{"formula": "Ti2CN", "sg": "Pmmn", "case": "(001) surface, 12.0 Å film", "xc": "DFT (PBEsol)", "E_surf [J/m²]": 4.00}
{"formula": "Zr2InC MAX phase", "sg": "P63/mmc", "case": "neutral N interstitial, 32-atom cell, from the pure elements", "xc": "DFT (PBE)", "remark": "doubtful: it includes the strain energy of another functional's geometry", "formation energy E_f [eV]": -0.10}
{"formula": "InLiO", "sg": "Cmmm", "case": "neutral O vacancy, 24-atom supercell, -0.8% in-plane biaxial strain, (110)-oriented in the ordered crystal's frame", "xc": "DFT (LDA)", "mean outward relaxation of the nearest neighbours around the defect [Å]": 0.152, "largest atomic shift in the host crystal [Å]": 0.209}
{"formula": "GeSiN2O", "sg": "P21", "case": "S substituting for N (next to 2 Ge and 1 Si), 12.5% S", "xc": "DFT (PBE)", "total magnetization of the cell [μ_B]": 1, "maximum local spin moment [μ_B]": 0.585}
{"formula": "PtNiSi2", "sg": "Pmn21", "case": "(010) surface, 10.8 Å film", "xc": "DFT (r2SCAN)", "work function φ [eV]": 4.94}
{"formula": "Mg2CdZn3O6", "sg": "Cm", "xc": "DFT (PBE)", "calculated energy gap [eV]": 1.07}
{"formula": "gamma′-AlNi3", "sg": "Pm-3m", "xc": "MACE-MPA-0 (machine-learned potential)", "mixing enthalpy (reference states: Al and Ni, both in space group Fm-3m) [meV atom⁻¹]": -426.2}
{"formula": "(010) ordered TaAs0.5P0.5 surface", "sg": "Imm2", "case": "3.4 Å slab", "xc": "DFT (PBEsol)", "electron affinity (EA) [eV]": 4.83}
{"formula": "SiO2 (silica)", "sg": "P6322", "xc": "r2SCAN+rVV10", "effective mass of electrons [m_0]": 0.55, "measured": "SiO2 (amorphous): electron mass 0.5 m_e (film, tunnelling effective mass, thermally grown thin oxide, Fowler-Nordheim tunnelling)"}
{"formula": "Pd6Si2Ge", "sg": "P3", "case": "neutral Pd vacancy (4-fold site), 27-atom supercell, referenced to the pure elements", "xc": "DFT (r2SCAN)", "remark": "doubtful: it includes the strain energy of another functional's geometry", "formation energy E_f [eV]": 1.40}
{"formula": "V12SnGeSi2", "sg": "Fm-3", "xc": "PET-OMat-S (machine-learned potential)", "transverse sound velocity v_t of the polycrystalline aggregate [km s⁻¹]": 2.884, "Θ_D (elastic) [K]": 403.2}
{"formula": "(010) ordered Hf0.5Ti0.5O2 surface", "sg": "P21/m", "case": "3.6 Å slab", "xc": "DFT (PBE)", "valence band maximum below the vacuum level [eV]": 7.81}
{"formula": "AlGaO3", "sg": "R-3", "xc": "DFT (PBE)", "maximum zone-centre vibrational frequency of the computational cell [cm⁻¹]": 674.2, "mixing energy relative to Al2O3 and Ga2O3 in the R-3 structure [meV atom⁻¹]": 17.46}
{"formula": "In7N2P5", "sg": "Cm", "xc": "PET-OMAD-S (machine-learned potential)", "formation energy from the elements [eV per atom]": -0.06}
{"formula": "MgZn2O3", "sg": "Immm", "case": "(001) surface, 13.5 Å film", "xc": "DFT (PBE)", "calculated energy gap [eV]": 0.78, "measured": "MgZn2O3 (alloy, P63mc): band gap 3.99 eV (film, optical transmission)"}
{"formula": "(100) WTiO4 surface", "sg": "Pmma", "case": "3.9 Å slab", "xc": "DFT (PBEsol)", "work function φ [eV]": 4.48}
{"formula": "3C-silver", "xc": "EAM (force field)", "volume [Å³ per atom]": 17.1, "measured": "volume 16.87 Å³/atom (diffraction)"}
{"formula": "ordered K4Sb2.5P0.5", "sg": "Cm", "xc": "PBE+D3(BJ)", "average DOS within approximately ±0.4 eV of the Fermi level [states/eV per atom]": 0.316, "mixing energy relative to K4Sb3 and K4P3 in the Cmcm structure [meV atom⁻¹]": 17.75}
{"formula": "ordered KI0.5Br0.25Cl0.25", "sg": "I4/mmm", "xc": "DFT (PBEsol)", "mass per unit volume [g/cm^3]": 3.257, "mean NN distance [Å]": 3.517, "lattice parameter a [Å]": 8.104, "lattice parameter c [Å]": 8.161, "average nearest-neighbor distance around Br (CN = 8) [Å]": 3.517, "average nearest-neighbor distance around I (CN = 8) [Å]": 3.517}
{"formula": "SrH2 (strontium hydride)", "case": "(001)-oriented slab, approximately 14 Å thick, with Br on the outermost H sites", "xc": "PBE+D3(BJ)", "electron affinity (EA) [eV]": 2.64}
{"formula": "(010) InGa2As3 surface", "sg": "Imm2", "case": "18.7 Å slab", "xc": "DFT (r2SCAN)", "valence band maximum below the vacuum level [eV]": 5.13}
{"formula": "Pb4SnSe5", "sg": "I4/mmm", "xc": "SevenNet-l3i5 (machine-learned potential)", "volume [Å³ per atom]": 29.7}
{"formula": "(100) AuTlSe2 surface", "sg": "I-4m2", "case": "5.5 Å slab", "xc": "PET-OMAD-S (machine-learned potential)", "remark": "doubtful: the cells may differ in a second way, such as a distortion that only some of them made, so their differences needn't come from the stated change", "E_surf [J/m²]": 0.19}
{"formula": "H2CdO2", "case": "P substituting for O in a sheet, 12.5% P", "xc": "RPBE", "remark": "doubtful", "calculated widest band gap in the vicinity of the Fermi level [eV]": 1.428}